Within rSCAN, cubic Al1 Sb1 in F-43m (ε_[110] = +1.5%, uniaxial) is found to have a calculated bandgap energy of 1.35 eV. As measured, unstrained Al1 Sb1 (F-43m) has a band gap of 1.63 eV (300 K, bulk).
Within PBEsol, tetragonal As2 Ni2 Sr1 in I4/mmm is found to have a calculated density of 6.852 g/cm^3, a mean distance to the closest neighbouring atom of 2.527 Å, a unit-cell edge length a of 4.119 Å, a unit-cell edge length c of 10.14 Å and an average distance from the Sr site to its 16 nearest neighbors of 3.249 Å. When it is measured, a = 4.154, c = 10.29 Å (ThCr2Si2-type tetragonal, 300 K).
Within LDA, tetragonal C3 Hf1 Zr2 in I4/mmm (using the HfTa2C3 cell parameters) is found to have a D(E) averaged from about 0.2 eV below to about 0.2 eV above EF of 0.126 states/eV per atom.
cubic Lu1 Pd2 Sn1 in Fm-3m was studied in PBEsol (remark: without LO-TO splitting), where its maximum zone-center phonon frequency (no LO-TO splitting) equals 137 cm⁻¹.
Within PBEsol, Al3Cu in Pm-3m is found to have a transverse acoustic velocity vT in polycrystalline form of 3.117 km/s and a Debye temperature derived from elastic moduli of 423.9 K.
Within PBEsol, rhombohedral Br1 O3 Rb1 in R3m (+1% (0001) biaxial strain) is found to have an elastic strain energy of 0.299 meV/atom and an average in-plane normal stress (+ tensile, − compressive) of 0.441 GPa.
cubic HgF2 (P = 1.5 GPa) was studied in r²SCAN, where its conduction-band effective mass equals 0.31 m0.
Within PET-OMat-S (machine-learned potential), 2H delafossite CuInO2 is found to have a V/N of 14.2 Å^3/atom. When CuInO2 (R-3m) is measured, the volume is 13.60 Å³/atom (diffraction).
Within PBEsol, tetragonal Ga1 Li1 O2 in I41/amd is found to have a Voigt–Reuss–Hill shear modulus of 92.28 GPa, an isotropic Young's modulus in the Voigt–Reuss–Hill (VRH) scheme of 226.1 GPa, an elastic stiffness c11 of 259.4 GPa, an elastic stiffness c12 of 107.4 GPa and an elastic stiffness c13 of 93.49 GPa.
Within WC, B2 RuSi (remark: doubtful) is found to have a D(E) averaged from about 0.2 eV below to about 0.2 eV above EF of 0.113 states/eV per atom.
α-Ta2C (-3.6% equibiaxial strain in (0001), other strain components zero) was studied in PBEsol (remark: doubtful), where its Fermi velocity averaged over the Fermi surface equals 3.928 10⁵ m/s.
Within PBEsol, trigonal Al2 As1 P1 in P3m1 (remark: without LO-TO splitting) is found to have a maximum zone-center phonon frequency (no LO-TO splitting) of 412 cm⁻¹.
Within MACE-MPA-0 (machine-learned potential), WV2 in Fd-3m is found to have a bulk modulus of 219 GPa.
tetragonal K1 Li1 Se1 in P4/nmm was studied in HSE06, where its calculated bandgap energy equals 3.52 eV.
Within BLYP, alpha-AlF3 in R-3c (+3% biaxial strain in the (0001) plane, other dimensions held) (remark: doubtful) is found to have an elastic strain energy of 12.91 meV/atom and an average in-plane normal stress (+ tensile, − compressive) of 6.224 GPa.
B3 BeSe was studied in PET-MAD-S 1.6+D3(BJ) (machine-learned potential), where its V/N equals 16.9 Å^3/atom.